Simulation summary

monoclinic NaBiSn₂O₆ in C2/m was studied in DFT-PBE, where its formation energy equals -1.43 eV/atom.
Within hybrid DFT (HSE06), trigonal HfTi₂S₅Se in P3m1 (in the unit cell of HfZr₂S₅Se) is found to have a calculated band gap of 0.73 eV.
w-BN in P63mc (+3% biaxial strain in the (0001) plane) was studied in DFT-PBEsol, where its strain normal to the (0001) plane equals -0.329 %.
Within DFT-PBEsol, rhombohedral BaZnC₂O₆ in R-3m (remark: without LO-TO splitting) is found to have a highest zone-center phonon of 1417 cm-1.
Within PBE+D3(BJ), 3R-gallium selenide ((0001)-plane biaxial strain: +1.6%, cell clamped out of plane) is found to have an energy relative to the unstrained cell of 3.982 meV/atom and a mean in-plane stress, positive in tension of 1.762 GPa.
Within GFN1-xTB (tight binding), wurtzite InP in P63mc (+4.5% shear strain between [11-20] and [1-100]) is found to have a lowest optical phonon at the zone centre (negative if imaginary) of 45.41 cm⁻¹.
Within r²SCAN+D3(BJ), monoclinic ordered AlAs₀.₇₅Sb₀.₂₅ in Cm is found to have a hole mass (harmonic mean over directions) of 0.246 m_e.
trigonal NbMoSSe₃ in P3m1 was studied in DFT (LDA), where its density of states within about 0.2 eV of the Fermi level equals 0.488 states/eV per atom.
Within DFT (LDA), monoclinic In₄Ga₂P₃Sb₃ in Cm ((001) biaxial strain, ε = -1.6%) is found to have a volume of 26.7 Å³/atom.
cubic RbNiF₃ (rubidium nickel fluoride) in Pm-3m was studied in DFT (LDA), where its transverse speed of sound in a polycrystal equals 3.102 km/s and its elastic Debye temperature equals 445.0 K. In experiments on RbNiF3 (P63/mmc), the Debye temperature is 325 K (single crystal, calorimetric, low temperature, lattice part after subtracting calculated spin-wave specific heat, ac calorimetry).
Within DFT-PBEsol, β-iron monoboride in Pnma ((001) biaxial strain, ε = -1.6%) is found to have a volume of 7.7 Å³/atom. Measurements on unstrained FeB (Pnma) find a volume of 8.23 Å³/atom (300 K, diffraction).
Within PET-OMAD-S (machine-learned potential), 2H-silicon carbide (under +3.38% shear between [0001] and [1-100]) is found to have an energy relative to the unstrained cell of 5.797 meV/atom and a shear stress of 5.209 GPa.
Mo4FeSe8 in F-43m was studied in DFT (LDA), where its magnetic moment equals 0.25 μB/atom.
Within DFT-PBE, orthorhombic CsO₃Cl in Pmn2₁ ((100) biaxial strain, ε = +4.5%) is found to have an electron effective mass of 1.86 m_e.
monoclinic ordered NiGe₀.₂₅Si₀.₇₅ in Pm was studied in PET-OMat-S (machine-learned potential), where its bulk modulus equals 156 GPa.
Within DFT-PBEsol, orthorhombic Al₇N₂P₃As₂ in Imm2 is found to have an electron effective mass of 0.19 m_e.
tetragonal KNaMg₂As₂ in P4mm was studied in DFT-PBEsol, where its calculated smallest direct gap equals 0.966 eV.
cubic LiAlMn₄Se₈ in F-43m was studied in DFT-PBEsol (remark: not the ground state), where its formation energy equals -0.53 eV/atom.
GeSiO4 in C2 (-1% biaxial strain in the (001) plane) was studied in DFT-PBEsol, where its longest distance from Si to its first shell of neighbours equals 1.634 Å and its strain normal to the (001) plane equals 0.255 %.
monoclinic Li₂P₃ in C2/m (external pressure of 6 GPa) was studied in PBE+D3(BJ), where its lattice constant a equals 5.642 Å, its lattice constant b equals 14.82 Å, its lattice constant c equals 4.187 Å, its density equals 2.212 g/cm³, its mean distance to the nearest neighbour equals 2.201 Å and its shortest distance from Li to its first shell of neighbours equals 2.236 Å.
Within DFT (LDA), trigonal Cd₂PI in P3m1 (+3% [11-20] uniaxial strain) is found to have a lowest optical phonon at the zone centre (negative if imaginary) of 30.60 cm⁻¹.
Within PW91, tetragonal Zr₂GeSiO₈ in I-4 (+1.2% [110] uniaxial strain) is found to have an energy relative to the unstrained cell of 1.259 meV/atom and a uniaxial stress, positive in tension of 3.219 GPa.
Within DFT-PBE, monoclinic LaYTa₂O₈ in P2 (-0.5% [010] uniaxial strain) is found to have a longest distance from La to its first shell of neighbours of 2.665 Å.
elpasolite Cs₂NaInF₆ was studied in DFT (LDA), where its volume equals 16.2 Å³/atom. Experimentally, it has a volume of 17.65 Å³/atom (diffraction).